Calculations on In1 La1 Y1 Zn1 (No. 216) with PBEsol+SOC (remark: without LO-TO splitting) yield a maximum zone-center phonon frequency (no LO-TO splitting) of 136 cm-1.
Calculations on Au2 Pt1 Zn3 (No. 123) with optPBE-vdW (remark: without LO-TO splitting) yield a maximum zone-center phonon frequency (no LO-TO splitting) of 178 cm-1.
With r2SCAN+D3(BJ), we obtain for anatase-type ZrO₂ (No. 141) (remark: without LO-TO splitting) a maximum zone-center phonon frequency (no LO-TO splitting) of 625 cm-1. When ZrO2 (monoclinic, P21/c) is measured, the highest zone-centre phonon is 753 cm⁻¹ (powder, Raman spectroscopy).
With PET-OMAD-S (machine-learned potential), we obtain for O2 Si1 (No. 20) (at 6 GPa) (remark: without LO-TO splitting) a maximum zone-center phonon frequency (no LO-TO splitting) of 1256 cm-1. Measurements on O2 Si1 (rutile (stishovite), P42/mnm) at ambient pressure find a highest zone-centre phonon of 967 cm⁻¹ (Raman scattering).
Calculations on Ru5 Ti2 W1 (No. 42) with PBEsol (remark: without LO-TO splitting) yield a maximum zone-center phonon frequency (no LO-TO splitting) of 301 cm-1.
Calculations on Bi2 Cs2 Pb1 Sr1 (No. 115) with HSE12 (remark: without LO-TO splitting) yield a maximum zone-center phonon frequency (no LO-TO splitting) of 125 cm-1.
Calculations on Cu1 Sc1 Se2 (No. 113) with MACE-MPA-0 (machine-learned potential) (remark: without LO-TO splitting) yield a maximum zone-center phonon frequency (no LO-TO splitting) of 230 cm-1.
With PBEsol, we obtain for Fe1 Ta5 (No. 123) (remark: without LO-TO splitting) a maximum zone-center phonon frequency (no LO-TO splitting) of 230 cm-1.